Fe2Co2Al7 (space group No. 12) by PET-OMat-S (machine-learned potential) => atomic volume 13.3 Å^3/atom
KNa2YBr6 (space group No. 146) by PBEsol => atomic volume 32.5 Å^3/atom
perovskite InCrO3 by r2SCAN (remark: not the ground state) => atomic volume 10.5 Å^3/atom
HfTi3Cu2 (space group No. 99) by MACE-MPA-0 (machine-learned potential) => atomic volume 16.2 Å^3/atom
PbFI (space group No. 129) by rev-vdW-DF2 => atomic volume 26.5 Å^3/atom; vs measured: volume 26.33 Å³/atom (293 K, diffraction)
InGa3PSb3 (space group No. 1) by PET-OMAD-S (machine-learned potential) => atomic volume 27.6 Å^3/atom
Hf2TaIr (space group No. 123) by r2SCAN => atomic volume 18.5 Å^3/atom
Ag2Sn2SiGeSe8 (space group No. 5) by PBEsol => atomic volume 28.1 Å^3/atom
Ru8CoRhNi6 (space group No. 8) by r2SCAN => atomic volume 12.4 Å^3/atom
BaSrO2 (space group No. 123) by r2SCAN+rVV10 => atomic volume 19.1 Å^3/atom
Ta2O5 (tantalum pentoxide) (space group No. 12) by MACE-MPA-0 (machine-learned potential) => atomic volume 18.8 Å^3/atom; vs measured: Ta2O5 (Pmmm): volume 12.73 Å³/atom (diffraction)
Zr3Co2Sn3 (space group No. 189) by r2SCAN => atomic volume 19.0 Å^3/atom
HfSTe (space group No. 156) by r2SCAN+D3(BJ) => atomic volume 26.5 Å^3/atom
BaLa3TeS3 (space group No. 74) by PBEsol => atomic volume 28.2 Å^3/atom
YSnSbO6 (space group No. 162) by SevenNet-0 (machine-learned potential) => atomic volume 13.8 Å^3/atom
TaVCdBr6 (space group No. 8) by r2SCAN+D3(BJ) => atomic volume 25.4 Å^3/atom
PdAuAgCu (space group No. 99) by r2SCAN => atomic volume 15.3 Å^3/atom
Hf2ZrNi3PdAs4 (space group Cm) by r2SCAN => atomic volume 17.9 Å^3/atom
Mg2CdHgTe3Se (space group P1) by PBEsol => atomic volume 32.1 Å^3/atom
Au9In3Bi2Sb (space group No. 146) by PBEsol => atomic volume 22.2 Å^3/atom
Y4GeBiTe2 (space group No. 10) by LDA => atomic volume 27.3 Å^3/atom
Au6AgIn3 (space group No. 11) by r2SCAN => atomic volume 20.2 Å^3/atom
BiSb2GaTe6 (space group No. 8) by r2SCAN+D3(BJ)-ATM => atomic volume 33.3 Å^3/atom
cubic NaO3Cl by MACE-MPA-0 (machine-learned potential) => atomic volume 15.1 Å^3/atom; vs measured: volume 14.24 Å³/atom (diffraction)